As measured, CdS (F-43m) has a highest zone-centre phonon of 246 cm⁻¹ (film, 4.1 nm, 100 K, in situ resonant Raman). PBE predicts that greenockite (CdS) ((0001)-plane biaxial strain: +1%) (remark: without LO-TO splitting) has a highest zone-center phonon frequency of 281 cm-1.
HSE06@PBE gives CaZrO3 (space group No. 99) a calculated band gap of 5.2 eV.
PBE+D3(BJ) gives ZnSnPBi (space group No. 25) a density of states within about 0.2 eV of the Fermi level of 0.179 states/eV per atom and a mean Fermi velocity of 4.016 10⁵ m/s.
PBEsol gives CoAuGe2 (space group No. 31) (-4.5% [100] uniaxial strain, lateral dimensions fixed) a density of states within about 0.2 eV of the Fermi level of 0.390 states/eV per atom.